Computed values

O8 Ti1 V3 [Pmmm] was studied in PET-OMat-S (machine-learned potential) (remark: without LO-TO splitting), where its highest-frequency Γ mode without LO–TO splitting equals 770 cm⁻¹.

wurtzite CdS was studied in PBEsol (remark: without LO-TO splitting), where its highest-frequency Γ mode without LO–TO splitting equals 296 cm⁻¹. As measured, CdS (F-43m) has a highest zone-centre phonon of 246 cm⁻¹ (film, 4.1 nm, 100 K, in situ resonant Raman).

A sheet of WTe2 (-0.8% biaxial strain in its plane) was studied in Stillinger-Weber (force field) (remark: without LO-TO splitting), where its highest-frequency Γ mode without LO–TO splitting equals 264 cm⁻¹.

Within LDA+U, ZnO [F-43m] (-1.5% biaxial strain in the (111) plane) (remark: without LO-TO splitting) is found to have a highest-frequency Γ mode without LO–TO splitting of 443 cm⁻¹. In experiments on unstrained ZnO (P63mc), the highest zone-centre phonon is 551.7 cm⁻¹ (single crystal, 10 K, inelastic neutron scattering).

CuPt-ordered Ga0.5Al0.5As (under uniaxial strain of +1.5% in the [0001] direction) was studied in GFN1-xTB (tight binding) (remark: without LO-TO splitting), where its highest-frequency Γ mode without LO–TO splitting equals 319 cm⁻¹.

LiNbS3 [R3c] was studied in MACE-MPA-0+D3(BJ) (machine-learned potential) (remark: without LO-TO splitting), where its highest-frequency Γ mode without LO–TO splitting equals 423 cm⁻¹.

Within PBEsol, C1 Hf1 N1 Zr1 [P4/mmm] (remark: without LO-TO splitting) is found to have a highest-frequency Γ mode without LO–TO splitting of 552 cm⁻¹.

Within PBE, ordered Ga0.5Al0.5Sb [Pmc2_1] (sheared by +3.6% between the [100] and [010] axes) (remark: without LO-TO splitting) is found to have a highest-frequency Γ mode without LO–TO splitting of 309 cm⁻¹.

Al2 Ga2 P3 Sb1 [Pm] was studied in LDA (remark: without LO-TO splitting), where its highest-frequency Γ mode without LO–TO splitting equals 441 cm⁻¹.

S2 Sb2 Te1 [I4/mmm] (under 8 GPa pressure) was studied in PET-OMat-S (machine-learned potential) (remark: without LO-TO splitting), where its highest-frequency Γ mode without LO–TO splitting equals 308 cm⁻¹.

Within GFN1-xTB (tight binding), ordered Ge0.5Si2.5N4 [Pm] (under uniaxial strain of +3% in the [010] direction) (remark: without LO-TO splitting) is found to have a highest-frequency Γ mode without LO–TO splitting of 848 cm⁻¹.

Bi1 O2 Sc1 Te1 [I4mm] was studied in PBE (remark: without LO-TO splitting), where its highest-frequency Γ mode without LO–TO splitting equals 457 cm⁻¹.